Calculated properties

crystal, symmetry, system, expt., theory, remark, result
Fe2CoNi, R-3m, -, -, GGA-PBE, -, magnetic moment 1.78 μB/atom
HfZrC2, P4/mmm, -, -, MACE-MPA-0 (machine-learned potential), -, bulk modulus B 280 GPa
BaSrZr2O6, Cmmm, -, -, HSE06@PBE, -, computed VBM–CBM gap 5.01 eV
HZO (HfZrO4), P-4m2, -, -, GGA-PBE, -, computed Eg (direct) 4.368 eV
TaWMo2N4, P3m1, -, -, GGA-PBE, doubtful: it includes the strain energy of another functional's geometry, formation energy -0.47 eV atom⁻¹
HfO2, P42/nmc, -3% biaxial strain in the (001) plane, unstrained HfO2 (phase not stated): electronic permittivity = 4 (refractive index squared), GGA-PBEsol, -, lowest optical phonon frequency at Γ (imaginary shown as negative) 117.6 cm^-1; direction-averaged optical dielectric constant 5.135
Cs2CdSnBr5Cl, Amm2, P = 4 GPa, -, GGA-PBEsol, -, longest Cl–X distance (X = first-shell neighbor) 2.629 Å; relative change in volume ΔV/V0 -10.84 %
zirconium disilicide (ZrSi2), Fddd, using the TaSi2 cell parameters, -, GGA-PBE, -, electronic density of states near the Fermi level (within about 0.2 eV) 0.309 states/eV per atom
In2GaAlSb4, Pmm2, -, -, PET-OMAD-S (machine-learned potential), -, lowest optical phonon frequency at Γ (imaginary shown as negative) 42.48 cm^-1
SnGeTe2, Cm, under biaxial strain of +1.5% in the (001) plane, -, GGA-PBE, -, V/N 31.6 Å3/atom
W3MoS8, P-6m2, -, "Mo0.25W0.75S2 (alloy, P63/mmc): band gap = 2.27 eV (1 layer, 300 K, scanning tunnelling spectroscopy)", rev-vdW-DF2, -, computed Eg (direct) 1.469 eV
SiO2, P6222, -, "SiO2 (low-quartz, P3121): formation enthalpy = -910.6 kJ/mol, or -3.1461 eV/atom (298 K)", LDA, doubtful: it includes the strain energy of another functional's geometry, formation energy -3.21 eV atom⁻¹